First-principles data

We ran HSE06+BSE on barium hexafluoroplumbate in R-3, #148 and found that its binding energy E_bind of the lowest momentum-direct exciton is 2.329 eV, its spectral position of the lowest-energy bright exciton is 3.337 eV and its n(589 nm) with excitonic effects is 1.724. We ran TM on Ti3SSe3Te2 in P3m1, #156 and found that its D(E) averaged from about 0.2 eV below to about 0.2 eV above E_F is 0.371 states/eV per atom. We ran SOGGA on Al2B5N4Sb3 in R3m, #160 (remark: doubtful: it includes the strain energy of another functional's geometry) and found that its enthalpy of formation is 0.11 eV atom⁻¹. When Pb3ZrTi2O9 in Pm, #6 (+1.6% uniaxial strain parallel to [001]) is calculated with DFT (r2SCAN) (remark: doubtful), the hole eff. mass (directional harmonic avg.) is 0.577 mₑ. We ran DFT (r2SCAN) on MoRu6Co3 in P3m1, #156 and found that its net magnetic moment μ is 0.56 μ_B/atom. When CdSbI in P21/m, #11 is calculated with DFT (LDA) (remark: without LO-TO splitting), the highest optical phonon frequency at Γ is 194 cm⁻¹. We ran DFT (r2SCAN) on Ti8Ni in I4/mmm, #139 (under 12 GPa pressure) and found that its D(E) averaged from about 0.2 eV below to about 0.2 eV above E_F is 1.502 states/eV per atom. When C3Si7 in Cm, #8 is calculated with GFN1-xTB (tight binding), the cell volume per atom is 14.9 Å³ per atom. When Ba2SrUO6 in R-3, #148 is calculated with DFT-PBEsol, the static k value is 23.7. When MnZn in P4/mmm, #123 (uud spin arrangement) is calculated with mBEEF, the net magnetic moment μ is 0.55 μ_B/atom. When TiRuCoAl in Pmmm, #47 is calculated with hybrid DFT (HSE06) (remark: doubtful), the computed smallest direct gap is 0.639 eV. When Ti5NbCu6 in Immm is calculated with DFT (r2SCAN), the crystal density is 6.910 g/cm3, the ⟨d_NN⟩ is 2.548 Å, the unit cell dimension a is 4.289 Å, the unit-cell edge length b is 6.457 Å, the unit-cell parameter c is 12.38 Å and the mean Cu-site bond distance (CN = 13) is 2.774 Å. When Nb5W2 in I4/mmm, #139 is calculated with DFT (r2SCAN), the D(E) averaged from about 0.2 eV below to about 0.2 eV above E_F is 0.931 states/eV per atom. We ran DFT-PBEsol on galena (lead(II) sulfide) (+1% biaxial strain parallel to (110), zero out-of-plane strain) and found that its softest optical mode frequency at q = 0 (negative if unstable) is 47.95 cm⁻¹. When Cs2UO2Cl4 in C2/m (+2.25% biaxial strain in the (001) plane) is calculated with LDA+U, the cell volume per atom is 27.0 Å³ per atom. In experiments on unstrained Cs2UO2Cl4 (C2/m), the volume is 28.39 Å³/atom (20 K, diffraction). We ran DFT (LDA) on CrFI2 in Immm, #71 and found that its net magnetic moment μ is 0.75 μ_B/atom. When InBi4Se7 in P-3m1 (+2% biaxial strain in the (0001) plane) is calculated with r2SCAN+rVV10 (remark: doubtful: the average over energy may be far from the value at the Fermi level itself, and can even change the other way), the D(E) averaged from about 0.4 eV below to about 0.4 eV above E_F is 0.245 states/eV per atom. We ran PET-OMat-S+D3(BJ) (machine-learned potential) on C8H12O4 in P-1 and found that its softest optical mode frequency at q = 0 (negative if unstable) is 75.96 cm⁻¹. We ran mTASK on C3H7NO2 in P-1, #2 (under 1 GPa pressure) and found that its computed smallest direct gap is 8.011 eV. When Nb4Ni3Rh in Pmmm, #47 is calculated with DFT-PBEsol, the enthalpy of formation is -0.24 eV atom⁻¹. When TaMoNiAl9 in R3, #146 is calculated with DFT-PBEsol, the D(E) averaged from about 0.4 eV below to about 0.4 eV above E_F is 0.469 states/eV per atom. When Cs2CaPbBr6 in Fm-3m, #225 is calculated with DFT-PBEsol, the m_e* is 0.42 mₑ. When TiGeSe in P4/nmm, #129 (+1% uniaxial strain parallel to [100]) is calculated with DFT (r2SCAN), the cell volume per atom is 17.2 Å³ per atom. We ran PBEsol+DMFT on Hf2Ni2Au in P4/mbm, #127 and found that its largest long-lived d-shell local moment in the paramagnetic state is 0.036 μ_B, its maximum equal-time d-shell moment is 1.029 μ_B and its mass enhancement m*/m is 1.074.